{"formula": "WVO4", "sg": "P-421m, tetragonal", "xc": "GGA-PBEsol", "DOS near E_F (about ±0.4 eV) [states/eV per atom]": 0.418, "modulus of rigidity (Hill average) [GPa]": 125.1, "Hill-averaged Young's modulus [GPa]": 326.7, "C11 [GPa]": 379.0, "C12 [GPa]": 260.0, "C13 [GPa]": 203.2}
{"formula": "Sr2CoVO6", "sg": "Fm-3m, cubic", "xc": "HSE", "remark": "doubtful: it includes the strain energy of another functional's geometry", "ΔE_f [eV per atom]": -2.4}
{"formula": "SnSi3C2Ge2", "sg": "C2, monoclinic", "case": "neutral germanium-site vacancy (V_{Ge}), supercell size: 32 atoms", "xc": "TPSSh", "calculated largest eigenvalue gap in the neighborhood of the Fermi level [eV]": 0.365, "calculated ε(lowest unoccupied) − ε(highest occupied) [eV]": 0.365}
{"formula": "Y2InN", "sg": "Cmcm, orthorhombic", "case": "(001) face, 4.8-Å-thick slab", "xc": "GGA-PBEsol", "DOS near E_F (about ±0.2 eV) [states/eV per atom]": 0.617}
{"formula": "NaAcPb2SeS3", "sg": "Imm2, orthorhombic", "xc": "TASK", "calculated band gap E_g [eV]": 2.2}
{"formula": "TiHfCN", "sg": "P4/mmm", "case": "(110) surface, 4.4 Å film", "xc": "r²SCAN", "avg. NN distance r_NN [Å]": 2.128, "z_max − z_min of the slab's atomic positions [Å]": 2.383, "shortest interatomic distance [Å]": 2.115}
{"formula": "Na2Cu2ZrS4", "sg": "C2/m", "case": "(010) surface, 3.7 Å film", "xc": "HSE", "valence band maximum below the vacuum level [eV]": 5.8}
{"formula": "Ti3Ni", "sg": "Cmcm, orthorhombic", "case": "(001) face, 8.2-Å-thick slab", "xc": "HSE12s", "calculated band gap E_g [eV]": 0.0}
{"formula": "V4Rh4Co", "sg": "I4/mmm, tetragonal", "xc": "r²SCAN", "DOS near E_F (about ±0.4 eV) [states/eV per atom]": 1.001}
{"formula": "AuInSb", "sg": "P3m1", "xc": "GGA-PBEsol", "remark": "without LO-TO splitting", "highest Γ-point phonon frequency [1/cm]": 122}
{"formula": "Cs4RuO4", "sg": "I4/m, tetragonal", "case": "(100) face, 17.0-Å-thick slab", "xc": "GGA-PBEsol", "remark": "not the ground state", "highest spin moment of any atom [Bohr magnetons]": 1.047}
{"formula": "Rh4NiZn", "sg": "C2/m", "xc": "GGA-PBEsol", "mean atomic volume [Å3/atom]": 13}
{"formula": "LuTaO4", "sg": "C2/m, monoclinic", "experiment": "LuTaO4 (P2/c): volume = 11.92 Å³/atom (diffraction)", "xc": "GGA-PBEsol", "mean atomic volume [Å3/atom]": 15}
{"formula": "IrCoGe2", "sg": "Fm-3m", "xc": "r²SCAN", "unit cell dimension a [Å]": 6.030}
{"formula": "Cs2Li3At5", "sg": "C2/m", "case": "(010) surface, 4.8 Å film", "xc": "GGA-PBEsol", "electron affinity (EA) [eV]": 2.3}
{"formula": "Ga7AlSe6S2", "sg": "P3m1", "case": "Te substituting for S (next to 3 Ga), 1 in 6", "xc": "r2SCAN+D3(BJ)", "unit cell dimension a [Å]": 3.728, "cell length c [Å]": 32.20, "mean dopant-site bond length (CN = 3) [Å]": 2.634, "atomic volume change ΔΩ/Ω_0 [%]": 1.871}
{"formula": "TiCoAgAl", "sg": "P4mm, tetragonal", "case": "neutral cobalt-site vacancy (V_{Co}), 32-atom supercell, elemental reference states", "xc": "r2SCAN+rVV10", "remark": "doubtful: it includes the strain energy of another functional's geometry", "defect formation enthalpy ΔH_f [eV]": 0.5}
{"formula": "Mn2ZnO6", "sg": "P-31m, trigonal", "case": "(10-10) face, 12.4-Å-thick slab", "xc": "PET-OMat-S (machine-learned potential)", "surface energy per unit area [J/m2]": 0.8}
{"formula": "ordered CdS0.25Se0.75", "sg": "Pmm2, orthorhombic", "case": "phosphorus incorporated on the sulfur sublattice (P_{S}), site fraction 1/4", "xc": "r2SCAN+D3(BJ)", "substitution energy [eV]": 2.6}
{"formula": "Cu2HgGeS3Se", "sg": "Cm", "case": "As substituting for Se, 1 in 4", "xc": "HSE", "calculated largest eigenvalue gap in the neighborhood of the Fermi level [eV]": 0.782, "calculated ε(lowest unoccupied) − ε(highest occupied) [eV]": 0.000}
{"formula": "Mg5ZnO6", "sg": "R32, rhombohedral", "case": "nitrogen incorporated on the oxygen sublattice (N_{O}) (site 1 of 3), site fraction 1/24", "xc": "HSEsol", "calculated ε(lowest unoccupied) − ε(highest occupied) [eV]": 2.291, "net spin magnetic moment per cell [Bohr magnetons]": 1, "highest spin moment of any atom [Bohr magnetons]": 0.678}
{"formula": "Sr3MgCd3La", "sg": "I4/mmm, tetragonal", "xc": "PET-MAD-S 1.6 (machine-learned potential)", "bulk modulus [GPa]": 29}
{"formula": "SrMg2Rh2", "sg": "I4/mmm", "xc": "HISS", "DOS near E_F (about ±0.4 eV) [states/eV per atom]": 0.281}
{"formula": "RbGeF2Cl", "sg": "P21/m, monoclinic", "case": "(010) face, 18.0-Å-thick slab", "xc": "vdW-DF-C09", "valence band maximum below the vacuum level [eV]": 5.8}